Simulation summary

Formula	Symmetry	System	Functional	Result	measured
triclinic Na2LiNi3O6	P-1, No. 2	-	r2SCAN+U+rVV10	bulk elastic modulus 134 GPa	-
Sr2Ta2O7	Cmcm	-	an optimally tuned hybrid (PBE-based)	tuned short-range exact-exchange mixing parameter 26.0 %; Wannier function spread (tuning orbital) 1.08 Å²	-
cubic ZnCoFe4O8	F-43m, No. 216	-	r2SCAN+U	theoretical energy band gap 1.1 eV	ZnCoFe4O8 (alloy, Fd-3m): band gap 1.31 eV (diffuse reflectance)
Ta2Mo5	R-3m	(02-21) surface	DFT (r2SCAN)	E_vac − E_F 3.9 eV	-